Simulation summary

1. Na2CuAs in Cmcm: PBEsol mean atomic volume 20.5 A^3/atom
2. body-centered cubic Mo: LDA mean atomic volume 15.1 A^3/atom; vs observed: volume = 15.58 Å³/atom (diffraction)
3. Rb2PdF3Cl in Amm2, with the lattice vectors of K2PdF3Cl: PBEsol static εr 4.8
4. GaSnSb in P-3m1, +1.5% uniaxial strain along [1-100]: PBEsol mean atomic volume 31.1 A^3/atom
5. α-quartz SiO2 in P3221: PBEsol compression modulus 30 GPa; vs observed: bulk modulus = 36.6 GPa (quartz)
6. Ag2GaBSe4 in I-4: PBEsol compression modulus 70 GPa
7. SrZnSi in I4_1md: HSE06 (remark: doubtful: it includes the strain energy of another functional's geometry) formation enthalpy -0.37 eV/atom
8. Sr3Al2As3P in C2, uniaxially strained by -2.4% along [100]: PET-OMat-S (machine-learned potential) lowest zone-centre optic mode frequency (negative when imaginary) 54.63 cm-1
9. Ga4SnBi2Se in I-42m, with the lattice vectors of Ga4SnSb2Se: mBJ calculated energy gap 0.00 eV
10. FeNiPd7 in Fmm2: EAM (force field) Hill-averaged shear modulus GH 53.36 GPa, E_VRH 146.3 GPa, maximum zone-centre phonon frequency ω_max of the modelled cell 215.0 cm-1, mixing enthalpy with respect to Fmmm Fe2Pd7 and Fmmm Ni2Pd7 -1.402 meV per atom, Poisson's ratio (Voigt–Reuss–Hill average) 0.371, polycrystalline P-wave velocity 4.812 km s⁻¹
11. M-type LuTaO4 in C2/c, uniaxially strained by -0.5% along [001]: PBEsol ΔE vs. the undeformed cell 0.264 meV per atom, uniaxial normal stress (compression negative) -1.437 GPa
12. CaTi2Cu3 in P4/mmm: LDA (remark: doubtful: it includes the strain energy of another functional's geometry) formation enthalpy -0.01 eV/atom
13. HfNi5 in Cmmm, -3% equibiaxial strain in (100): PBEsol mean atomic volume 11.5 A^3/atom
14. NaBeSb in P4/nmm: r2SCAN direction-averaged hole mass mh (harmonic mean) 0.248 m_e
15. BeCdGe2P4 in I-4: PBEsol direction-averaged hole mass mh (harmonic mean) 0.223 m_e, Hill-averaged shear modulus GH 48.10 GPa, E_VRH 120.4 GPa, single-crystal elastic constant C11 124.9 GPa, single-crystal elastic constant C12 57.67 GPa
16. CaZnAsCl in R-3m: PET-OMAD-S+D3(BJ) (machine-learned potential) formation enthalpy -1.35 eV/atom
17. Hf2Ni2AlSb in I-42d: HSE06 mean atomic volume 17.8 A^3/atom
18. Fe3PtPd2 in Cmmm: PBEsol polycrystalline P-wave velocity 5.270 km s⁻¹, polycrystalline shear wave velocity 2.814 km s⁻¹, Debye temperature derived from elastic moduli 395.3 K
19. YAl in Pm-3m: PBEsol mean atomic volume 22.6 A^3/atom
20. Ta2VMo3 in P4/mmm: PET-OMat-S (machine-learned potential) Hill-averaged shear modulus GH 51.32 GPa, E_VRH 142.8 GPa, single-crystal elastic constant C11 336.9 GPa, single-crystal elastic constant C12 159.5 GPa, single-crystal elastic constant C13 159.4 GPa, single-crystal elastic constant C33 337.5 GPa
21. In2MnZnF6 in Fm-3m: LDA+U lowest zone-centre optic mode frequency (negative when imaginary) -39.11 cm-1
22. RhAg2 in I4/mmm: r2SCAN magnetization M 0.26 μB/atom
23. Ge2Si in P3m1: HSE06 calculated direct band gap 1.533 eV
24. Al2GaAs3 in R3: LDA formation enthalpy -0.41 eV/atom